Computed values

Compound & Symmetry & System & experimental value & Method & Cell volume per atom [Å³ per atom] \\
\hline
fluorite-type lutetium dihydride & - & +1.5% biaxial strain parallel to (110) & unstrained LuH2 (Fm-3m): volume = 10.62 Å³/atom (diffraction) & PET-OMAD-S (machine-learned potential) & 10.4 \\
rock salt yttrium mononitride & Fm-3m, no. 225 & +1.6% strain applied along the [110] axis & unstrained YN (Fm-3m): volume = 14.65 Å³/atom (diffraction) & PET-OMat-S+D3(BJ) (machine-learned potential) & 14.5 \\
Mg4S2SeTe & Imma, no. 74 & Imma configuration, 62% heteroatomic pairs & - & PET-OMat-S (machine-learned potential) & 20.8 \\
Ni2Pt2SiGe3 & Pm, no. 6 & +3% biaxial strain parallel to (010) & - & PBEsol & 14.7 \\
MgCu2-type V2Zr & - & - & volume = 17.01 Å³/atom (diffraction) & PBE & 16.6 \\
MoNbN2 & P-6m2, no. 187 & at p = 7.5 GPa & - & r2SCAN & 10.2 \\
MgZnSe2 & Cm & - & - & MACE-MPA-0 (machine-learned potential) & 25.5 \\
Cd2ScKF8 & Cm, no. 8 & -0.75% strain applied along the [010] axis & - & MACE-MPA-0 (machine-learned potential) & 19.0 \\
CoNiB2 & P4/mmm & - & - & MACE-MPA-0 (machine-learned potential) & 7.7 \\
Ge5Si3 & Cm & +3% biaxial strain in the (001) plane & - & LDA & 22.3 \\
AlGa3Sb2As2 & Pmm2, no. 25 & - & - & PBEsol & 25.8 \\
CoNi2Cu & P2/m & -2.4% uniaxial strain along [010] & - & PBEsol & 10.5 \\
6H-zinc(II) sulfide & P6_3mc, no. 186 & initialized in form 2 of P63mc & ZnS (10-layer polytype, P63mc): volume = 19.76 Å³/atom (diffraction) & PET-OMAD-S (machine-learned potential) & 19.2 \\
ZnPbSeTe & R3m, no. 160 & - & - & PET-OMat-S (machine-learned potential) & 29.2 \\
SnCuAu2 & P3m1, no. 156 & at p = 8 GPa & - & PBEsol & 16.7 \\
Pt4Mn & I4/mmm, no. 139 & - & - & PET-OMat-S (machine-learned potential) & 15.2 \\